{"formula": "Si4Sr3", "sg": "Immm, orthorhombic", "xc": "r2SCAN meta-GGA", "cell volume per atom [Å3/atom]": 25.4}
{"formula": "alpha-ILiO3", "xc": "r²SCAN+U", "cell volume per atom [Å3/atom]": 13.4, "experimental value": "volume = 13.44 Å³/atom (diffraction)"}
{"formula": "TiW7", "sg": "P4/mmm, tetragonal", "xc": "r2SCAN meta-GGA", "cell volume per atom [Å3/atom]": 15.8}
{"formula": "B4NbTi", "sg": "Immm, orthorhombic", "xc": "r2SCAN meta-GGA", "cell volume per atom [Å3/atom]": 8.9}
{"formula": "Ca2In2S5", "sg": "P-3m1, trigonal", "xc": "r²SCAN+rVV10", "cell volume per atom [Å3/atom]": 24.9}
{"formula": "Co4Fe5Ge", "sg": "R-3m, rhombohedral", "xc": "r2SCAN meta-GGA", "cell volume per atom [Å3/atom]": 11.4}
{"formula": "LaO19Ta7", "sg": "P-6c2, hexagonal", "xc": "HSE06 hybrid DFT", "cell volume per atom [Å3/atom]": 12.5}
{"formula": "CeGa2", "sg": "P6/mmm", "xc": "r2SCAN meta-GGA", "cell volume per atom [Å3/atom]": 22.6}